Simulation summary

DFT-PBEsol run on CuAu-type CuInS2, [100] axis strained uniaxially by -2% finished: energy relative to the unstrained cell = 2.196 meV/atom, uniaxial stress, positive in tension = -1.620 GPa
HSEsol run on ordered Sn0.25Ge0.75O2 (space group C2/m) finished: theoretical smallest direct gap = 2.621 eV
r2SCAN+D3(BJ) run on Ta7NbC8 (space group C2/m) (remark: doubtful: it includes the strain energy of another functional's geometry) finished: formation energy = -0.7 eV per atom
rSCAN run on PbAlS2F (space group P4/mmm), +6.75% shear strain between [001] and [100] finished: energy relative to the unstrained cell = 14.05 meV/atom, shear stress = 3.829 GPa
RPBE run on ordered NbAs0.5P0.5 (space group Imm2), under biaxial strain of +2% in the (001) plane, other dimensions fixed finished: energy relative to the unstrained cell = 16.99 meV/atom, mean in-plane stress, positive in tension = 7.455 GPa
DFT-PBEsol run on S3Se3VZr2 (space group P3m1) finished: density of states within about 0.2 eV of the Fermi level = 0.265 states/eV per atom, spin polarisation near the Fermi level = 55.11 %, largest spin moment on one atom = 1.162 μB
DFT-PBE run on CHfNTi (space group R3m), [1-100] axis strained uniaxially by +3.6% finished: lattice constant a = 3.237 Å, lattice constant c = 15.29 Å, density = 9.258 g/cm³, mean distance to the nearest neighbour = 2.208 Å, shortest distance from Ti to its first shell of neighbours = 2.183 Å, longest distance from Ti to its first shell of neighbours = 2.294 Å
HSEsol run on O3PbZr (space group Amm2) finished: theoretical band gap = 3.6 eV
PBE+D3(BJ) run on KSbSe2 (space group P2/c) finished: theoretical band gap = 1.1 eV
PET-OMat-S (machine-learned potential) run on Ag3Sb (space group Pm-3m) finished: formation energy = 0.0 eV per atom; vs expt.: Ag3Sb (Pmm2): formation enthalpy 0.841 kJ/mol (298.15 K, solid-state galvanic cell)
PBE+U run on cubic PbTiO3 (space group Pm-3m), started as Pmmm finished: volume = 13 Å³ per atom; vs expt.: PbTiO3 (P4mm): volume 12.67 Å³/atom (158 K, diffraction)
DFT-PBEsol run on VNbO4 (space group P-421m), -0.8% biaxial strain in the (110) plane finished: magnetic moment = 0.3 μB per atom
DFT-PBEsol run on Ba2NbSnO6 (space group Fm-3m), at 6 GPa finished: theoretical band gap = 0.0 eV
PBE+U run on Ge3O8Zr (space group Cmmm) finished: theoretical band gap = 1.9 eV
DFT-r2SCAN run on hcp Ag (space group P63/mmc) finished: volume = 17 Å³ per atom; vs expt.: volume 17.81 Å³/atom (diffraction)
GFN1-xTB (tight binding) run on 1T-NbSe2 (space group P-3m1), -1% biaxial strain parallel to (0001) finished: lowest optical phonon at the zone centre (negative if imaginary) = 107.4 cm⁻¹